B3 aluminum arsenide by GFN1-xTB (tight binding) => volume 21.7 Å³ per atom; vs lab value: volume 22.67 Å³/atom (diffraction)
ordered Al0.75Ga0.25N in P3m1, no. 156 by PET-MAD-S 1.6 (machine-learned potential) => E_form -1.40 eV/atom
Hf3GeO8 in Amm2, no. 38 by PBEsol => volume 10.7 Å³ per atom
In2GaN3 in P-3m1, +0.75% biaxial strain in the (10-10) plane by LDA => unit-cell edge length c 7.839 Å, ρ 8.336 g cm⁻³, average nearest-neighbor distance 2.199 Å, distance from gallium to the closest atom in its first coordination shell 2.125 Å, maximum first-shell Ga–neighbour separation r_max 2.183 Å, lattice strain perpendicular to the (10-10) planes -0.599 %